[EAM (force field)] MgTa2Ti (P4/mmm): lowest Γ-point phonon frequency excluding acoustic modes (imaginary reported as negative) = 55.47 cm-1
[HSE06] cadmium telluride, under uniaxial strain of +3% in the [001] direction: computed electronic band gap = 1.44 eV [experiment: unstrained CdTe (F-43m): band gap 1.56 eV (bulk)]
[HISS+SOC] Sr2AuZn (Amm2): computed electronic band gap = 0.00 eV
[GAM] Ba₂LiO₃ (Immm): formation energy per atom = -1.76 eV atom⁻¹
[HSE06] ScMgPt₂Al (I4̄m2): computed electronic band gap = 0.00 eV
[r2SCAN0] Cd2Zn2S3Se (Cmm2): computed minimum direct band gap = 3.190 eV
[HSE06] La₂Pb₂SO₃Cl₂ (Pm): volume = 24.3 A^3/atom
[PET-OMAD-S (machine-learned potential)] rock-salt PbSe (Fm-3m), -1.2% uniaxial strain along [111]: volume = 28.4 A^3/atom [experiment: unstrained PbSe (Fm-3m): volume 28.67 Å³/atom (298 K, diffraction)]
[PET-OMat-S (machine-learned potential)] TiCuAg (I4mm): lowest Γ-point phonon frequency excluding acoustic modes (imaginary reported as negative) = 160.0 cm-1
[HSEsol] Hf₂Mn₃Fe (R3̄m), under uniaxial strain of +2% in the [0001] direction: magnetization M = 1.81 μ_B/atom
[HSE06] TaO (P4/nmm): near-Fermi-level density of states (DOS, window half-width ≈ 0.2 eV) = 0.543 states/eV per atom, mean Fermi speed = 4.521 10⁵ m/s
[r2SCAN] Cd₃ZnTe₃S (Pmm2): formation energy per atom = -0.60 eV atom⁻¹